First-principles data

| compound | space group | system | method | remark | highest zone-center phonon [cm⁻¹] | measured |
|---|---|---|---|---|---|---|
| Al4As3Sb | Pmm2 | -1.6% biaxial strain in the (100) plane | PET-MAD-S 1.6 (machine-learned potential) | without LO-TO splitting | 381 | - |
| GeTi2C2Sn | #156 | - | PET-MAD-S 1.6 (machine-learned potential) | without LO-TO splitting | 702 | - |
| AuCu3-type Sn3Th | - | -3% (001) biaxial strain, out-of-plane dimension fixed | r2SCAN | without LO-TO splitting | 154 | - |
| SnGe11 | #156 | - | PET-OMAD-S (machine-learned potential) | without LO-TO splitting | 275 | - |
| Zn3HgSe2Te2 | #156 | - | PET-OMAD-S (machine-learned potential) | without LO-TO splitting | 214 | - |
| Ti2Zr | #191 | +1.5% (0001) biaxial strain, out-of-plane dimension fixed | PBEsol | without LO-TO splitting | 186 | - |
| Sc3GaCdZnO8 | #160 | - | PBEsol | without LO-TO splitting | 659 | - |
| ZrHfBa2O6 | #123 | uniaxially strained by -1.5% along [110], zero transverse strain | PBEsol | without LO-TO splitting | 736 | - |
| Tl2Te5 | #87 | - | PBEsol | without LO-TO splitting | 151 | - |
| PbGe2WO8 | Cmm2 | - | MACE-MPA-0 (machine-learned potential) | without LO-TO splitting | 634 | - |
| hexagonal MoP | - | - | revPBE | without LO-TO splitting | 396 | highest zone-centre phonon = 409 cm⁻¹ (single crystal, Raman at room temperature) |
| Cd2AsCl | #156 | - | PET-OMAD-S+D3(BJ) (machine-learned potential) | without LO-TO splitting | 227 | - |
| HfO2 | P42/nmc | +1.5% biaxial strain in the (001) plane | LDA | without LO-TO splitting | 674 | unstrained HfO2 (P21/c): highest zone-centre phonon = 773 cm⁻¹ (Raman scattering) |
| GeSn2ZnO4 | #129 | - | rVV10 | without LO-TO splitting | 535 | - |
| VTe2 | - | two-dimensional crystal | PBE | without LO-TO splitting | 289 | - |
| TiO2 | #154 | in the unit cell of GeO2 | PBEsol | without LO-TO splitting | 890 | unstrained TiO2 (rutile, P42/mnm): highest zone-centre phonon = 826 cm⁻¹ (single crystal, B2g mode) |
| GaScSi2O7 | #5 | - | r2SCAN | without LO-TO splitting | 1138 | - |
| SrBaO2 | #166 | sheared by +2.25% between the [0001] and [11-20] axes | PBEsol | without LO-TO splitting | 410 | - |
| GeSiC2 | #186 | - | PBEsol | without LO-TO splitting | 888 | - |
| griceite (LiF) | - | under biaxial strain of +1% in the (001) plane | RPBE+D3 | without LO-TO splitting | 275 | unstrained LiF (Fm-3m): highest zone-centre phonon = 305.2 cm⁻¹ |
| hcp Cu | - | under biaxial strain of +1.2% in the (11-20) plane | PBE | without LO-TO splitting | 240 | - |
| Cu4Mg2S3Se3 | #156 | - | PET-MAD-S 1.6 (machine-learned potential) | without LO-TO splitting | 372 | - |
| Mo3WN4 | #12 | - | PET-OMat-S (machine-learned potential) | without LO-TO splitting | 568 | - |
| KNaAl2Te4 | I422 | -1.5% uniaxial strain along [001] | PBEsol | without LO-TO splitting | 339 | - |
| In2YN3 | #71 | - | MACE-MPA-0 (machine-learned potential) | without LO-TO splitting | 455 | - |
| Sn3P4 | #176 | - | PET-MAD-S 1.6 (machine-learned potential) | without LO-TO splitting | 381 | - |
| Ga3InS4 | #156 | in the unit cell of InGa3Se4 | r2SCAN+D3(BJ) | without LO-TO splitting | 321 | - |
| Ga3InN4 | #156 | - | PBEsol | without LO-TO splitting | 705 | - |
| InS | P-6m2 | on the lattice of InSe | r2SCAN+rVV10 | without LO-TO splitting | 267 | unstrained InS (Pnnm): highest zone-centre phonon = 317.6 cm⁻¹ (single crystal, 300 K, Raman scattering) |
| GaS | - | two-dimensional crystal, +2.4% in-plane biaxial strain | r2SCAN | without LO-TO splitting | 357 | - |
| SrMgHfTiO6 | Pmmm | - | MACE-MPA-0 (machine-learned potential) | without LO-TO splitting | 837 | - |
| AgW | #221 | 2 GPa | MACE-MPA-0 (machine-learned potential) | without LO-TO splitting | 155 | - |